Crystal  Symmetry  System  Theory  Result  lab value
Si4N5  C2/m  -  GGA-PBEsol  magnetic moment 0.00 μ_B/atom  -
CaLaGe$_{3}$  Cmcm, #63  -  r²SCAN  shear modulus of elasticity 27 GPa; modulus of elasticity in tension 70 GPa  -
Au$_{2}$AlO$_{2}$  P$\bar{3}$m1, #164  -  r²SCAN  formation energy from the elements -1.49 eV per atom  -
Zn$_{2}$InNbN$_{4}$  Pm, #6  -  r2SCAN+rVV10  formation energy from the elements -0.41 eV per atom  -
HgF2  P63mc  -  r2SCAN+rVV10  formation energy from the elements -1.62 eV per atom  HgF2 (Fm-3m): formation enthalpy -405 kJ/mol (298 K)
HfCo$_{15}$Ga$_{16}$  Fm$\bar{3}$m, #225  -  r²SCAN  maximum magnetic moment on an individual atom 1.20 μB; saturation magnetization 0.06 T; magnitude of the spin polarization at the Fermi level 8 %  -
Ti$_{6}$O  P$\bar{3}$1c, #163  (11$\bar{2}$4) surface plane  r²SCAN  WF 3.49 eV  -
LiHgGaS3  C2221  -  HSE  calculated E$_{g}$ 2.44 eV  -
NiTi2S4  P2/m  -  r²SCAN  calculated E$_{g}$ 0.00 eV  -
CuAlMo2O8  P-1  (10-1) surface  r²SCAN  γ$_{surf}$ 0.26 J m⁻²  -
LuAlSeS2  R3m  -  r²SCAN  mean atomic volume 24.4 Å³/atom  -
Ni2In3  P-3m1  -  r²SCAN  mean atomic volume 17.6 Å³/atom  volume 17.65 Å³/atom (diffraction)